Compound; Space group; System; Theory; Volume [Å³/atom]; expt.
SiO2 (silicon dioxide); P6_322; (11-20) in-plane biaxial strain of -0.75%; CHGNet 0.3.0 (machine-learned potential); 16; unstrained SiO2 (P3221): volume 12.56 Å³/atom (diffraction)